Formula & Space group & Case & Theory & Remark & Result & measured \\
\hline
B2 CoTi & - & - & DFT (PBEsol) & - & K$_0$ 181 GPa & bulk modulus = 154 GPa \\
Sc$_6$InN$_7$ & #71 & -1.5% uniaxial strain along [010] & DFT (PBE) & - & hole effective mass m$_h$* harmonically averaged over directions 0.407 m_0; E$_{strain}$ 2.703 meV/atom; tension-positive uniaxial stress -4.860 GPa & - \\
NaScPBr & R3m & - & DFT (PBE) & - & static k value 16.5 & - \\
CoAuAl$_6$ & #187 & - & PET-OMat-S (machine-learned potential) & - & c$_{11}$ 101.6 GPa; c$_{12}$ 166.2 GPa; c$_{13}$ 54.10 GPa; c$_{33}$ 172.6 GPa; c$_{44}$ 4.60 GPa & - \\
Ti$_5$SiN$_8$ & #82 & +1% uniaxial strain along [100] & DFT (PBE) & - & lattice parameter c 6.948 Å; ρ 3.648 g/cc; shortest Si–neighbor distance in the first coordination shell 1.776 Å; longest Si bond length in the first coordination shell 1.778 Å; strain averaged over the two transverse directions -0.468 % & - \\
NaLiTe$_2$ & #194 & - & MACE-MPA-0 (machine-learned potential) & - & ΔE$_f$ -0.70 eV per atom & - \\
VNbC$_2$ & #187 & at 10 GPa & DFT-LDA & - & net magnetic moment μ 0.00 μB/atom & - \\
BN & #42 & -2.4% uniaxial strain along [100] & LDA (VWN) & doubtful: it includes the strain energy of another functional's geometry & E$_{strain}$ 3.787 meV/atom & - \\
SnWO$_5$ & #8 & - & r2SCAN meta-GGA & - & shortest W–neighbor distance in the first coordination shell 1.798 Å; longest W bond length in the first coordination shell 2.276 Å & - \\
c-BP & - & - & DFT-LDA & - & polycrystalline shear modulus in the Voigt-Reuss-Hill approximation 171.9 GPa; isotropic Young's modulus in the Voigt–Reuss–Hill (VRH) scheme 387.3 GPa; c$_{11}$ 359.9 GPa; c$_{12}$ 79.25 GPa; c$_{44}$ 196.9 GPa & shear modulus = 157 GPa (polycrystal, derived from nanoindentation modulus and X-ray bulk modulus), Young's modulus = 362 GPa (polycrystal, nanoindentation), C11 = 315 GPa (cubic, single crystal, 298 K), C12 = 100 GPa (293 K), C44 = 190 GPa (single crystal, picosecond interferometry at room temperature) \\
BaAl2HfO6 & P4/mmm & - & MACE-MPA-0 (machine-learned potential) & - & c$_{44}$ 94.06 GPa; VRH Poisson's ratio 0.286; speed of sound (longitudinal, polycrystalline) 6.481 km/s; v$_t$ (polycrystal) 3.549 km/s; elastic-constant Debye temperature T$_D$ 532.2 K & - \\
tetragonal SnTiO3 & P4mm & - & DFT (PBEsol) & doubtful & electron effective mass 1.00 m_0 & - \\
zinc-blende SnC & - & - & DFT-LDA & - & volume 15.6 Å³ per atom & - \\
Ag$_3$Cu$_2$NiSn$_2$ & #6 & +4.5% biaxial strain in the (001) plane & DFT (PBEsol) & - & longest Ni bond length in the first coordination shell 3.367 Å; lattice strain Δd/d$_0$ of the (001) planes -3.985 % & - \\
rhodochrosite (CMnO3) & - & -0.5% biaxial strain in the (10-10) plane & MACE-MPA-0 (machine-learned potential) & - & E$_{strain}$ 0.250 meV/atom; mean in-plane normal stress in the tension-positive convention -0.738 GPa & - \\
NbMoGe$_2$Si$_2$ & #22 & - & DFT-LDA & - & N(E) within ~0.2 eV of E$_F$ 0.470 states/eV per atom & - \\
MgCdSSe & #156 & +2.4% biaxial strain in the (10-10) plane, other dimensions held & PET-OMAD-S (machine-learned potential) & - & E$_{strain}$ 10.06 meV/atom; mean in-plane normal stress in the tension-positive convention 2.533 GPa & - \\
Zn$_4$WO$_7$ & #216 & -2% biaxial strain in the (111) plane & DFT-LDA & doubtful & E$_{strain}$ 7.568 meV/atom & - \\
HgZnSeTe & #160 & - & DFT-LDA & - & volume 27.6 Å³ per atom & - \\
Co$_2$RuSi$_6$ & #164 & - & PET-OMat-S (machine-learned potential) & without LO-TO splitting & highest optical phonon frequency at Γ 356 1/cm & - \\
Hf2SrBaO6 & P4/mmm & -1% uniaxial strain along [001] & SCAN & - & theoretical band gap E$_g$ 4.17 eV & - \\
KSbSe$_2$ & #13 & +4.5% uniaxial strain along [001] & DFT (PBE) & - & volume 35.3 Å³ per atom & unstrained KSbSe2 (P-1): volume = 30.48 Å³/atom (diffraction) \\
Ag$_2$CuSn & #11 & -2.25% biaxial strain in the (010) plane, other dimensions held & r2SCAN meta-GGA & - & average nearest-neighbor distance 2.718 Å; shortest Sn–neighbor distance in the first coordination shell 2.662 Å; longest Sn bond length in the first coordination shell 3.224 Å & - \\
InGaAs$_2$ & #156 & -0.8% biaxial strain in the (0001) plane & MACE-MPA-0 (machine-learned potential) & - & volume 26.5 Å³ per atom & - \\
Ti$_4$C$_3$N & #221 & +3% uniaxial strain along [001], other dimensions held & DFT (PBEsol) & without LO-TO splitting & highest optical phonon frequency at Γ 605 1/cm & - \\
BaCaSn$_2$O$_6$ & #123 & - & DFT (PBE) & - & electron effective mass 0.17 m_0 & - \\
PtNi$_5$Ge$_2$Si$_4$ & #6 & - & SCAN & - & N(E) within ~0.4 eV of E$_F$ 0.263 states/eV per atom & - \\
Li$_2$MgPb & #194 & - & WC & - & wavenumber of the lowest-lying optical phonon at the Brillouin zone centre (negative if imaginary) 26.65 1/cm & - \\
Zr$_2$Ir$_3$Pt$_3$B$_2$ & #99 & - & MACE-MPA-0 (machine-learned potential) & doubtful: it relaxed to a cell whose proportions differ from the given one's by over 8% & c$_{44}$ 26.23 GPa & - \\
Sn$_2$Ge$_2$SeS$_2$Te & #6 & -1.6% uniaxial strain along [001] & rev-vdW-DF2 & doubtful: the k-points may have missed a band edge, or a crossing of bands & hole effective mass m$_h$* harmonically averaged over directions 0.533 m_0 & - \\
wurtzite CuBr & - & - & DFT (PBE) & - & c$_{33}$ 70.17 GPa; c$_{44}$ 9.97 GPa; VRH Poisson's ratio 0.374; speed of sound (longitudinal, polycrystalline) 3.389 km/s; v$_t$ (polycrystal) 1.521 km/s; elastic-constant Debye temperature T$_D$ 178.4 K & CuBr (F-43m): longitudinal speed of sound = 3.33 km/s (single crystal, low temperature, resonant Brillouin scattering), Debye temperature = 207 K (300 K) \\
Cd$_3$ZnSe$_4$ & #8 & - & DFT-LDA & - & volume 25.9 Å³ per atom & - \\